Simulation summary

When triclinic monocalcium phosphate (P-1, triclinic) is calculated with r2SCAN+rVV10, the atomic volume is 9.8 Å3/atom. Experimentally, CaH4P2O8 (P-1) has a volume of 10.05 Å³/atom (diffraction).